Computed values

r²SCAN run on Gd₆WO₁₂ [R-3] finished: cutoff MFP giving half of the total lattice thermal conductivity at room temperature by the BTE with the r2SCAN meta-GGA = 45.7 nm, τ_4ph⁻¹/τ_tot⁻¹ for heat-carrying modes (r2SCAN-BTE, T = 300 K) = 8.3 %
r²SCAN run on CuInGeSe4 [I-4] finished: volume per atom = 26 A^3/atom
the bands' velocities (r2SCAN, with PBEsol's spin-orbit correction) run on Sn2S3 [P-3m1] finished: bare plasma frequency from the r2SCAN functional, after any correction for spin-orbit effects = 1.81 eV
the Bethe-Salpeter equation (on r2SCAN's bands) run on Sr₃Lu₄O₉ [R32] finished: BSE binding energy of the lowest singlet exciton = 0.410 eV, oscillator strength f of the lowest-energy bright exciton, maximized over light polarization = 1.5 per nm³, total oscillator strength density of the lowest-lying bright exciton = 0.49 per nm³, energy spacing from the lowest singlet exciton (S1) to the first nondark one = 0.000 meV, splitting between the lowest singlet and the lowest bright exciton = 0.000 meV
r2SCANh run on wolframite-type magnesium wolframate finished: volume per atom = 11 A^3/atom [experiment: volume = 10.98 Å³/atom (diffraction)]
r2SCAN+rVV10 run on BiSc₄Te₃ [R3m] finished: magnetic moment per atom = 0.0 μB per atom
r2SCAN's bands fitted to HSE06's (without spin-orbit coupling) run on CuGa5Te8 [P-42m], temperature: 600, bands: hse06, carriers: holes, doping: 19 finished: HSE06 bandgap used in the calculation = 1.02 eV
HSE run on CaY₂O₄ [Cmce] finished: volume per atom = 16 A^3/atom